Calculated properties

| compound | symmetry | system | method | remark | result | experiment |
|---|---|---|---|---|---|---|
| (11-20) ZrTaC2 surface | R-3m | 8.0 Å slab | MACE-MPA-0 (machine-learned potential) | - | surface energy 3.01 J/m2 | - |
| Ru3TiAl2 | P-3m1 | - | PBEsol | - | Drude plasma energy (along c) 4.163 eV; resistivity times mean free path, ρλ (mean over directions) 10.91 10⁻¹⁶ Ω m²; resistivity times mean free path, ρλ (in the basal plane) 10.66 10⁻¹⁶ Ω m²; resistivity times mean free path, ρλ (along c) 11.46 10⁻¹⁶ Ω m²; energy of mixing from RuAl and RuTi in the Pm-3m structure -46.82 meV/atom; Poisson's ratio (Hill average) 0.287 | - |
| MgAlB4 | Immm | (100) surface, 6.1 Å film | r2SCAN | - | mean distance to the nearest neighbour 1.894 Å; distance between the film's outermost nuclei 5.066 Å; shortest distance between two atoms 1.602 Å | - |
| (001) Ru2GaBi surface | P21 | 15.2 Å slab | PBEsol | - | work function 4.31 eV | - |
| chromium(III) fluoride (CrF3) | R-3c | point defect S(F), 1 of 24 replaced | vdW-DF2 | - | net spin moment of the cell 23 μB; largest spin moment on one atom 2.741 μB | - |
| KInS2 | R-3m | (11-20) surface, 5.9 Å film | r2SCAN | - | mean distance to the nearest neighbour 2.663 Å; distance between the film's outermost nuclei 4.713 Å; shortest distance between two atoms 2.407 Å | - |
| PtNiGeSi | Pmc21 | - | r2SCAN | - | density of states at the Fermi level 0.243 states/eV per atom | - |
| Sc5Al3N8 | Cmm2 | neutral point defect V(Sc) (site 3 of 4), 32-atom host supercell | LAK | doubtful: the moment doesn't fit the electron count, so bands are partly filled on this k-mesh | computed widest gap near the Fermi level 1.482 eV; computed gap between filled and empty levels 0.000 eV | - |
| Pb4TeS3 | Pm-3m | - | PW91 | doubtful: the cell and its end members may not have kept one structure | energy of mixing from PbTe and PbS in the Fm-3m structure 69.15 meV/atom | - |
| Zr2Ge2PCl | P4mm | neutral point defect Cl(P), relative to the pure elements, supercell of 24 atoms | LDA | doubtful: it includes the strain energy of another functional's geometry | formation energy -0.61 eV | - |
| gallium(II) sulfide (GaS) | - | two-dimensional crystal | r2SCAN | - | ionization energy 6.46 eV | - |
| C14 ZrMn2 | - | - | PBE | - | density of states within about 0.4 eV of the Fermi level 1.256 states/eV per atom; spin polarisation near the Fermi level 14.28 %; largest spin moment on one atom 1.042 μB | - |
| Pb3SSe2 | Immm | - | PBE | - | lattice constant a 4.344 Å; lattice constant b 6.156 Å; lattice constant c 13.04 Å; density 7.728 g/cm³; mean distance to the nearest neighbour 3.047 Å; shortest distance between two atoms 3.015 Å | - |
| (100) Cd5S3Se2 surface | I-4m2 | 4.2 Å slab | LDA | doubtful: it includes the strain energy of another functional's geometry | surface energy 0.45 J/m2 | - |
| Ge2STe | Cm | - | HSE03 | - | computed band gap 0.82 eV | - |
| (010) NbMo surface | Cmmm | 13.6 Å slab | PBEsol | - | density of states within about 0.2 eV of the Fermi level 0.800 states/eV per atom | - |
| KCaCO3F | P-6m2 | - | HSE06@PBE | - | computed widest gap near the Fermi level 6.089 eV; computed gap between filled and empty levels 6.089 eV | - |
| Zr2Sn2S4Te3Se | - | two-dimensional crystal | PBEsol | doubtful | work function 5.10 eV | - |
| MgNiF4 | Cmmm | - | PBE | - | volume 11.5 Å³/atom | - |
| WMoSi2C4 | P3m1 | neutral C vacancy (next to 3 Mo and 1 Si), 32-atom cell, from the pure elements | LDA | doubtful: it includes the strain energy of another functional's geometry | formation energy 0.81 eV | - |
| ScInNb2O8 | P2 | - | PBEsol | - | lattice constant a 4.827 Å; lattice constant b 5.720 Å; lattice constant c 5.095 Å | - |
| antimony selenide (Sb2Se3) | Pnma | two-dimensional crystal, 2-layer slab | PBE+D3(BJ) | - | computed smallest direct gap 0.879 eV | bulk Sb2Se3 (orthorhombic, Pnma): smallest direct gap = 1.17 eV (298 K) |
| Na2CuW2O8 | P-1 | - | PBE | - | hole mass (harmonic mean over directions) 1.506 m_e | - |
| B2 RuAl | Pm-3m | (110) surface, 10.5 Å film | WC | - | computed band gap 0.00 eV | bulk RuAl (Pm-3m): band gap = 0 eV (metallic, no gap) |